trigonal HgZnTe$_2$ (P3m1), +1.5% uniaxial strain along [0001], other dimensions held | SCAN | theoretical band-gap energy 0.00 eV
Ni3O2 (R-3m) | GGA-PBEsol | theoretical band-gap energy 0.00 eV
trigonal BaAg$_2$S$_2$ (P$\bar{3}$m1) | PBE0 | theoretical band-gap energy 2.73 eV
cesium silver indium chloride double perovskite | PBE0@PBE | theoretical band-gap energy 3.15 eV
CrFeRh2 (Pmmm) | GGA-PBEsol (remark: doubtful) | theoretical band-gap energy 0.00 eV
monoclinic IrRhPd$_2$ (C2/m), -3% uniaxial strain along [001] | GGA-PBEsol | theoretical band-gap energy 0.00 eV
SnSiO4 (P2), +2.4% biaxial strain in the (100) plane, other dimensions held | HSE06@PBE | theoretical band-gap energy 3.94 eV
cubic germanium(IV) nitride (Fd$\bar{3}$m), on the lattice of Si3N4 | HSE06@PBE | theoretical band-gap energy 4.09 eV
rhombohedral SiGe (R$\bar{3}$m), +1.5% uniaxial strain along [0001] | HSE06@PBE | theoretical band-gap energy 0.87 eV; vs observed: Si0.5Ge0.5 (alloy, amorphous): optical gap = 1.45 eV (film, hydrogenated a-Si,Ge:H, about 50 at.% Ge, glow discharge, Tauc plot)
2H-aluminium phosphide | RPBE | theoretical band-gap energy 2.07 eV; vs observed: AlP (sphalerite, F-43m): band gap = 2.5 eV (298 K)
orthorhombic Cs$_2$PtBr$_3$F$_3$ (Fmm2) | DFT-LDA | theoretical band-gap energy 1.43 eV
Al2GaSbAs2 (Immm), at 2 GPa | GGA-PBEsol | theoretical band-gap energy 0.00 eV
H4MgCdO4, sheet | HSE06@PBE | theoretical band-gap energy 4.18 eV
Mo$_2$SeTe$_3$, sheet, +3% biaxial strain in its plane | PBE+D3(BJ) | theoretical band-gap energy 0.00 eV
HfGeO4 (I41/a), +2.25% uniaxial strain along [110], other dimensions held | HSE06@PBE | theoretical band-gap energy 5.67 eV
rhombohedral Cd$_2$SeTe (R3m) | GGA-PBE | theoretical band-gap energy 0.26 eV
ScGe$_2$SbS$_5$, sheet, -2% biaxial strain in its plane | HSE06 hybrid DFT | theoretical band-gap energy 1.02 eV
low quartz (silicon dioxide), +1.5% biaxial strain in the (11-20) plane | HSE03 | theoretical band-gap energy 7.35 eV; vs observed: unstrained SiO2 (quartz, P3121): band gap = 9.0 eV (approximate)
AlBNP (P3m1), -2% biaxial strain in the (0001) plane | HSE06@PBE | theoretical band-gap energy 1.80 eV
c-boron phosphide | HSE06@PBE | theoretical band-gap energy 1.96 eV; vs observed: band gap = 2.0 eV (300 K)
tetragonal lead(IV) sulfide (I4/mcm), +1% biaxial strain in the (100) plane, other dimensions held | GGA-PBE (remark: doubtful: the gap is so narrow that the bands may be crossed or inverted) | theoretical band-gap energy 0.10 eV
2H-WSe2 (P63/mmc), +2.4% biaxial strain in the (0001) plane, other dimensions held | DFT-LDA | theoretical band-gap energy 0.85 eV; vs observed: unstrained WSe2 (2H, P63/mmc): band gap = 1.2 eV (bulk, indirect)
alpha-cristobalite germania (P4$_1$2$_1$2), +1.2% biaxial strain in the (001) plane | mBJ | theoretical band-gap energy 6.05 eV; vs observed: unstrained GeO2 (rutile, P42/mnm): band gap = 4.68 eV
trigonal Hf$_2$ZrSe$_6$ (P$\bar{3}$m1), +1.2% biaxial strain in the (0001) plane | PBE+D3(BJ) | theoretical band-gap energy 0.19 eV